We ran vdW-DF3-opt2 on CsCeCdSe3 [No. 63] and found that its calculated E_g is 0.17 eV. Experimentally, it has a band gap of 2.4 eV (orthorhombic).

When zinc-blende mercury(II) telluride is calculated with rVV10, the calculated E_g is 0.00 eV. When HgTe (F-43m) is measured, the band gap is 0.0 eV (zincblende, 298 K, zero-gap, direct).

When ZnCr2Se4 [No. 227] (r²SCAN-relaxed geometry) is calculated with r2SCANh, the calculated E_g is 1.28 eV. In the lab, ZnCr2Se4 (Fd-3m) shows a band gap of 1.28 eV (cubic normal spinel, single crystal, 300 K, optical).

We ran PBE0 on HgIn2S4 [Fd-3m] and found that its calculated E_g is 2.09 eV. Experiment gives it a band gap of 2.0 eV (spinel).

When barium chromate(VI) [No. 62] (r²SCAN-relaxed geometry) is calculated with LC-ωPBE, the calculated E_g is 9.91 eV. When BaCrO4 (Pnma) is measured, the band gap is 2.63 eV (powder, UV-visible diffuse reflectance).

We ran GGA-PBEsol on Bi4GeTe7 [No. 164] and found that its calculated E_g is 0.34 eV. In experiments on it, the band gap is 0.22 eV (0 K, intrinsic conductivity against temperature).

We ran HSEsol on alpha-anhydrous cadmium sulfate and found that its calculated E_g is 5.36 eV.

When cubic BaSnO3 [Pm-3m] (on the r2SCAN structure) is calculated with LC-ωPBE, the calculated E_g is 8.02 eV. Experiment gives it a band gap of 2.99 eV (cubic perovskite, single crystal, 297 K, indirect, optical transmission).

When wurtzite beryllium monoxide (r²SCAN-relaxed geometry) is calculated with B3LYP, the calculated E_g is 10.17 eV. Experimentally, it has a band gap of 10.6 eV.

We ran GGA-PBE on sodium chlorate [No. 198] and found that its calculated E_g is 5.62 eV.

When LiSrBO3 [No. 14] is calculated with B3LYP, the calculated E_g is 6.44 eV. Experimentally, LiSrBO3 (P21/c) has an optical gap of 5.81 eV (powder, Gd-doped phosphor study, sol-gel, diffuse reflectance).

We ran BEEF-vdW on CsSbSe2 [No. 14] and found that its calculated E_g is 1.26 eV.